First-principles data

the sodium manganese oxide NaMnO2 (space group #12) (lattice fixed to that of NaNiO2) was studied in MACE-MPA-0 (machine-learned potential) (remark: without LO-TO splitting), where its highest-frequency Γ mode without LO–TO splitting equals 575 cm-1.
Within DFT (PBE), a sheet of WSSe (remark: without LO-TO splitting) is found to have a highest-frequency Γ mode without LO–TO splitting of 411 cm-1.
Hf2Ta3C5 (space group C2/m) was studied in PET-MAD-S 1.6 (machine-learned potential) (remark: without LO-TO splitting), where its highest-frequency Γ mode without LO–TO splitting equals 613 cm-1.
Al2PSb (space group P-4m2) (-1.2% uniaxial strain along [100]) was studied in PBE+D3 (remark: without LO-TO splitting), where its highest-frequency Γ mode without LO–TO splitting equals 388 cm-1.
Within DFT (PBEsol), the mercury oxide HgO (space group #186) (remark: without LO-TO splitting) is found to have a highest-frequency Γ mode without LO–TO splitting of 292 cm-1.
Within DFT (PBE), the lithium scandium oxide LiScO2 (space group #194) (remark: without LO-TO splitting) is found to have a highest-frequency Γ mode without LO–TO splitting of 905 cm-1.
Within DFT (PBE), rhombohedral Sb (space group #166) (ε_[1-100] = -2.25%, uniaxial) (remark: without LO-TO splitting) is found to have a highest-frequency Γ mode without LO–TO splitting of 148 cm-1. In experiments on unstrained Sb (R-3m), the highest zone-centre phonon is 155.8 cm⁻¹ (single crystal, 7 K, femtosecond pump-probe reflectivity).
the niobium hafnium molybdenum carbide NbHf2MoC4 (space group #35) was studied in MACE-MPA-0 (machine-learned potential) (remark: without LO-TO splitting), where its highest-frequency Γ mode without LO–TO splitting equals 520 cm-1.